Task: estimate the GW (G0W0@PBE) result for cubic HfO2 (Fm-3m).
Answer: calculated energy gap 5.20 eV
Experiment gives HfO2 (phase not stated) a band gap of 6.0 eV (gate oxide).

Task: estimate the DFT-HSE06 result for monoclinic Al4Ga4N5P3 (Pm) (uniaxial strain ε = -0.75% along [001]) (remark: doubtful: the step to a band edge, which was taken from another method's bands, may not hold here).
Answer: calculated energy gap 0.00 eV

Q: What does RPBE give for monoclinic LiCrO2 (lithium chromium oxide) (C2/m)?
A: The max. atomic spin moment ms is 2.700 Bohr magnetons.
Experimentally, LiCrO2 (R-3m) has an ordered moment of 2.68 μB (for Cr, give or take 0.13).

Q: What does DFT (LDA) give for CdHgZn2S4 (P3m1) (remark: without LO-TO splitting)?
A: The highest optical phonon frequency at Γ is 347 cm-1.

Task: estimate the PBE0@PBE result for tetragonal BaHf2O6Sr (P4/mmm) (33% unlike-species pairs, P4/mmm ordering).
Answer: calculated energy gap 6.02 eV

Task: estimate the DFT-r2SCAN result for fcc indium.
Answer: DOS near EF (about ±0.2 eV) 0.442 states/eV per atom and average vF 15.02 10⁵ m/s

Task: estimate the PET-OMAD-S (machine-learned potential) result for zinc blende GeSi.
Answer: V/N 21.2 Å3/atom

Task: estimate the MACE-MPA-0 (machine-learned potential) result for δ-Al3Ni2.
Answer: V/N 13.9 Å3/atom

Task: estimate the PBE0@PBE result for orthorhombic HfO6Sr2Zr (Pmm2).
Answer: calculated energy gap 6.12 eV

Task: estimate the PET-OMAD-S (machine-learned potential) result for hexagonal Br2ClK3 (P-6m2) (19% unlike-species pairs, P-6m2 ordering).
Answer: E_form -1.85 eV atom⁻¹

Task: estimate the DFT-PBE result for monoclinic Hg2SeTe3Zn2 (Pm) (ε_biax = +1% in the (001) plane).
Answer: longest Zn–neighbour distance in the first coordination sphere 2.746 Å and (001) out-of-plane strain -0.670 %

Q: What does RPBE give for tetragonal CdMg2O4Zn (P4mm)?
A: The V/N is 11.4 Å3/atom.

Task: estimate the DFT-PBEsol result for monoclinic GeMgO2 (P2_1/m) (remark: doubtful).
Answer: CBM effective mass 0.85 m₀

Q: What does PET-OMat-S (machine-learned potential) give for Sc3InN4 (C2/m) (C2/m order with 42% unlike pairs)?
A: The V/N is 11.9 Å3/atom.

Q: What does DFT-PBEsol give for Heusler AlFe2V?
A: The DOS near EF (about ±0.2 eV) is 0.105 states/eV per atom, the shear modulus (VRH average) is 147.3 GPa, the VRH-averaged elastic modulus E is 366.7 GPa, the C11 is 445.6 GPa, the C12 is 136.5 GPa and the C44 is 142.7 GPa.

Task: estimate the DFT-PBEsol result for HfZr2Nb2N5 (R3m).
Answer: E_form -1.67 eV atom⁻¹

Q: What does DFT (LDA) give for cubic ClCs2F6Pb (Fm-3m)?
A: The DOS near EF (about ±0.2 eV) is 0.764 states/eV per atom.

Task: estimate the LAK result for KInBr2 (P-3m1).
Answer: CBM effective mass 0.42 m₀

Q: What does PBE+D3(BJ) give for trigonal GaIn3Se4 (P3m1)?
A: The lattice constant a is 3.966 Å, the unit cell dimension c is 16.48 Å, the ρ_calc is 5.402 g cm⁻³, the average nearest-neighbor distance is 2.615 Å, the shortest bond length from Ga to its first coordination sphere is 2.538 Å and the longest Ga–neighbour distance in the first coordination sphere is 2.626 Å.

Task: estimate the DFT-PBE result for alpha-PbO2-type GeO2 (Pbcn).
Answer: ρ_calc 6.067 g cm⁻³, average nearest-neighbor distance 1.897 Å, lattice constant a 4.374 Å, b-axis length 5.410 Å, unit cell dimension c 4.840 Å and mean bond length between the Ge site and its 6 nearest neighbours 1.922 Å
Experiment gives GeO2 (tetragonal, P42/mnm) a density of 6.239 g/cm³ (298 K).

Task: estimate the PET-MAD-S 1.6 (machine-learned potential) result for trigonal AsPdPtSb (P3m1).
Answer: C44 14.54 GPa, Poisson's ratio (Voigt–Reuss–Hill average) 0.401, longitudinal sound speed in the polycrystalline material 3.631 km/s, transverse acoustic velocity vT in polycrystalline form 1.477 km/s and θD from the mean sound velocity 185.6 K

Q: What does DFT-PBE give for rhombohedral Ba2LaO6Ta (R-3) (uniaxial strain ε = -1.5% along [0001])?
A: The mean ε_trans is 0.422 %.

Task: estimate the PBE+D3(BJ) result for GaAlSeS (P3m1) (+2.4% biaxial strain in the (0001) plane) (remark: doubtful).
Answer: average electronic part of the relative permittivity 6.730 and isotropically averaged refractive index n(λ → ∞) 2.594

Task: estimate the DFT-PBE result for hexagonal Ba3Nb2O9Sr (P6_3/mmc) (ε_biax = -0.75% in the (0001) plane).
Answer: V/N 16.9 Å3/atom
Experiment gives unstrained Ba3Nb2O9Sr (P63/mmc) a volume of 16.33 Å³/atom (diffraction).